Simulation summary

NiFeHfSi₂ [I4̄m2] by PET-OMat-S (machine-learned potential) => atomic volume 13.5 Å3/atom
CaH₂S₂ [P3̄m1] by r2SCAN+rVV10+SOC => atomic volume 19.0 Å3/atom
Mg₂BaSi₂O₇ [C2/c] by PBEsol => atomic volume 13.1 Å3/atom [expt.: volume 13.19 Å³/atom (diffraction)]
RhSi₂ [Fm3̄m] by HSE06 => atomic volume 14.8 Å3/atom
IrTi₂WO₈ [Cmm2], uniaxial strain ∥ [001]: +0.75% by PET-OMAD-S (machine-learned potential) => atomic volume 10.7 Å3/atom
CsGeI₂Br [Pmmm] by PBEsol => atomic volume 37.4 Å3/atom
HgNbI₄ [C2/m] by r2SCAN+D3(BJ) => atomic volume 37.5 Å3/atom
Al₂Fe₃Ti [P4/mmm], (001) biaxial strain, ε = -3.6% by MS2 => atomic volume 11.9 Å3/atom
YCa₃ [Cmmm], pressurized to 2 GPa by PET-MAD-S 1.6 (machine-learned potential) => atomic volume 36.7 Å3/atom
TaCa₃O₆ [C2/m], (100) biaxial strain, ε = +4.5% by MACE-MPA-0 (machine-learned potential) => atomic volume 14.8 Å3/atom
AuTa₅ [C2/m] by PET-OMAD-S (machine-learned potential) => atomic volume 17.5 Å3/atom
Ga₄InAlCu₂La₂ [Pmm2], (100) biaxial strain, ε = +1.5% by MACE-MPA-0 (machine-learned potential) => atomic volume 20.7 Å3/atom
BaPd2Zn5 [Immm] by r2SCAN => atomic volume 19.4 Å3/atom
SbAlCl₆ [C2/m], (010) biaxial strain, ε = -0.5% by HSE06+D3 => atomic volume 32.0 Å3/atom
AuPt₂Ni₂Sc [Imm2], (001) biaxial strain, ε = +0.8% by PBEsol => atomic volume 14.8 Å3/atom
NbPd2Al [P4/mmm] by rSCAN => atomic volume 15.1 Å3/atom
C₁₀H₈Br₂Cl₂P₂Pt [P1̄] by rVV10 => atomic volume 13.8 Å3/atom
Sn₃Au₃AgIn₂ [P3m1] by SevenNet-0 (machine-learned potential) => atomic volume 24.7 Å3/atom
Fe₂NbMn₃ [P4/mmm] by HISS => atomic volume 16.6 Å3/atom
Au₂Ti [I4/mmm], (110) biaxial strain, ε = +0.75% by SOGGA => atomic volume 16.4 Å3/atom [expt.: unstrained Au2Ti (I4/mmm): volume 16.74 Å³/atom (diffraction)]
NbTaCaBaO₆ [F4̄3m] by MACE-MPA-0 (machine-learned potential) => atomic volume 13.6 Å3/atom
NbCoBa₂O₆ [Fm3̄m] by PET-OMAD-S (machine-learned potential) => atomic volume 12.3 Å3/atom
Ni₄Zr₃ [I4/mmm] by r2SCAN+rVV10 => atomic volume 15.3 Å3/atom
Sn2Si11C [Imm2] by PBEsol => atomic volume 20.1 Å3/atom